DFT results

Task: estimate the r²SCAN+rVV10 result for a Br(S) center (next to 3 Sn) in Sn2PtS4Se2 [P-3m1] (sublattice concentration 1/16) (remark: doubtful).
Answer: calculated widest gap near the Fermi level 0.444 eV

Q: What does DFT-PBEsol give for a V(O)^× center (site 1 of 3) in Cd2P2O7 [C2/m] (supercell size: 33 atoms)?
A: The calculated widest gap near the Fermi level is 2.341 eV and the calculated gap between filled and empty levels is 2.341 eV.

Task: estimate the PBE0 result for a Mn(Al) center (site 2 of 2) in GaAlN2 [P3m1] (12.5% Mn doping, +2% biaxial strain in the (0001) plane) (remark: doubtful).
Answer: calculated widest gap near the Fermi level 2.147 eV

Q: What does DFT-PBE give for Cd substituting for Al in AlN [F-43m] (1 in 27)?
A: The calculated widest gap near the Fermi level is 2.815 eV and the calculated gap between filled and empty levels is 0.000 eV.
As measured, undoped AlN (zinc blende, F-43m) has a band gap of 5.34 eV (indirect).

Task: estimate the HSE06@PBE result for matlockite (PbFCl).
Answer: calculated widest gap near the Fermi level 4.508 eV and calculated gap between filled and empty levels 4.508 eV
Measurements on it find a band gap of 5.2 eV (single crystal, reflection spectroscopy).

Q: What does DFT-PBEsol give for an In(Ga)^× center in ZnInGaO4 [R3m] (supercell size: 28 atoms)?
A: The calculated widest gap near the Fermi level is 1.090 eV and the calculated gap between filled and empty levels is 1.090 eV.
In the lab, undoped ZnInGaO4 (phase not stated) shows a band gap of 3.4 eV.

Q: What does PBE0 give for a V(Si)^× center in willemite-II Si3N4 (supercell size: 28 atoms)?
A: The calculated widest gap near the Fermi level is 3.085 eV, the calculated gap between filled and empty levels is 2.217 eV, the net spin moment of the cell is 4 μB and the largest spin moment on one atom is 0.527 μB.
Measurements on undoped Si3N4 (amorphous) find a band gap of 5.0 eV (298 K).

Task: estimate the DFT-HSE06 result for a Ga(Mg) center in MgMnTe2 [P-4m2] (sublattice concentration 1/8).
Answer: calculated widest gap near the Fermi level 1.473 eV, calculated gap between filled and empty levels 0.376 eV and largest spin moment on one atom 4.421 μB